| crystal | space group | case | functional | remark | result | experimental value |
|---|---|---|---|---|---|---|
| CuAu3Li16 | I4/m | - | MACE-MPA-0 (machine-learned potential) | - | G_VRH 10.68 GPa; Young's modulus (Voigt–Reuss–Hill average) 28.22 GPa; elastic stiffness coefficient c11 41.65 GPa; elastic stiffness coefficient c12 12.03 GPa; elastic stiffness coefficient c13 22.63 GPa; elastic stiffness coefficient c33 40.57 GPa | - |
| Ce2N2Se | P-3m1 | (11-20) surface, 5.8 Å film | HSE06 hybrid DFT | - | theoretical minimum direct band gap 2.130 eV | - |
| ordered WSe1.5Te0.5 | P-6m2, #187 | - | revTPSS | - | theoretical largest energy gap near the Fermi level 0.752 eV; theoretical HOMO-LUMO gap 0.752 eV | - |
| SrAuAs | P63/mmc | neutral Cu interstitial, 24-atom cell, from the pure elements | DFT-LDA | doubtful: it includes the strain energy of another functional's geometry | formation enthalpy 1.70 eV | - |
| ordered In0.8Ga0.2N | R3m, #160 | O_N (site 5 of 5), 1-in-15 replacement | HSE06 hybrid DFT | - | theoretical largest energy gap near the Fermi level 0.236 eV; theoretical HOMO-LUMO gap 0.000 eV | In0.8Ga0.2N (alloy, P63mc): band gap 0.98 eV (film, 10 K, photoluminescence) |
| CdPd3O4 | Pm-3n, #223 | neutral Vac_Cd, pure-element reservoirs, 32-atom supercell | r2SCAN+rVV10 | - | formation enthalpy 1.87 eV | - |
| Ca2TiIr3 | P63/mmc, #194 | Mn_Ti, 1-in-6 replacement | mTASK | - | average DOS within approximately ±0.4 eV of the Fermi level 0.584 states/eV per atom; degree of spin polarisation around E_F -2.77 %; total magnetic moment per cell 4.152 Bohr magnetons; largest local magnetic moment (spin contribution) 3.996 Bohr magnetons | - |
| NaCl-type neptunium monosulfide | - | (001) facet, thickness t = 10.8 Å | PBEsol+D4 | - | average DOS within approximately ±0.2 eV of the Fermi level 3.376 states/eV per atom; degree of spin polarisation around E_F 82.72 %; largest local magnetic moment (spin contribution) 3.412 Bohr magnetons | - |
| YPtAg2 | I4/mmm, #139 | (100) facet, thickness t = 8.0 Å | r2SCAN meta-GGA | - | average DOS within approximately ±0.2 eV of the Fermi level 0.481 states/eV per atom | - |
| Sc5Sb4Se | Immm, #71 | (100) facet, thickness t = 8.1 Å | DFT-LDA | - | vacuum work function 4.19 eV | - |
| Ti6CoGa2 | P-62m | Mn substituting for Ti (14-fold site), 8.33% Mn | r2SCAN+rVV10 | doubtful | total magnetic moment per cell 0.202 Bohr magnetons | - |
| ZrTiB | Cm, #8 | - | HSE06 hybrid DFT | - | theoretical band gap 0.00 eV | - |